Task: estimate the DFT-PBEsol result for rhombohedral double perovskite Ba2BiO6Sb (-0.8% biaxial strain parallel to (10-10)) (remark: without LO-TO splitting).
Answer: highest-frequency Γ mode without LO–TO splitting 661 cm⁻¹

Task: estimate the DFT-PBEsol result for barium nitridoborate (Ba3B2N4) in P2_12_12_1 (+1.6% biaxial strain parallel to (001)).
Answer: unit-cell edge length a 4.274 Å, cell length b 11.15 Å, unit-cell parameter c 14.37 Å, ρ 4.752 g/cm3, mean NN distance 1.813 Å and smallest first-neighbour distance of boron 1.343 Å
Experiment gives Ba3B2N4 (P212121) a = 4.247, b = 11.056, c = 14.757 Å (diffraction, on the paper's own axes).